Computed values

At the PBEsol level, B2NP [P3m1] ([1-100] axis strained uniaxially by +1.6%) shows a K_0 of 214 GPa.
According to LDA, ordered Ge0.25Si0.75 [R3m] has a volume of 20.2 A^3/atom.
At the WC level, RhNiAg2 [P4/mmm] (remark: doubtful: it includes the strain energy of another functional's geometry) shows an E_form of 0.31 eV per atom.
According to PET-OMAD-S (machine-learned potential), B4SbP3 [P-43m] has a polycrystalline shear modulus in the Voigt-Reuss-Hill approximation of 108.7 GPa, an E_VRH of 259.2 GPa, a max. Γ phonon freq. (computed cell) of 781.8 cm^-1, a ΔE_mix vs. F-43m BP and F-43m BSb of 101.1 meV/atom, a ν (Hill average) of 0.193 and a hardness (Vickers, empirical estimate) of 16.41 GPa.
According to PBE, Au2Bi [Fd-3m] has a volume of 21.9 A^3/atom. As measured, it has a volume of 20.87 Å³/atom (diffraction).
According to PBEsol, zinc-blende BP [F-43m] (+0.75% uniaxial strain along [111]) has a volume of 11.6 A^3/atom. In the lab, unstrained BP (F-43m) shows a volume of 11.77 Å³/atom (diffraction).
At the PW91 level, InAlO3 [R3m] (biaxially strained by +2.4% in the (0001) plane) shows an effective mass of electrons of 0.23 m₀.
At the PBE0@PBE level, lithium fluoride shows a calculated band gap E_g of 12.29 eV. As measured, LiF (Fm-3m) has a band gap of 14.0 eV (rock-salt, approximate).